DFT (r2SCAN) run on ZnTiF6 (zinc hexafluorotitanate) [Fm-3m, #225], (001) biaxial strain, ε = -3% finished: lowest optical phonon at the zone centre (negative if imaginary) = -118.4 cm⁻¹, mean electronic relative permittivity = 2.392, long-wavelength refractive index (mean over directions) = 1.546, birefringence (extraordinary less ordinary index) = 0.004
optB88-vdW run on rhombohedral bismuth telluride finished: volume = 36.6 Å³ per atom [observed: volume 33.95 Å³/atom (diffraction)]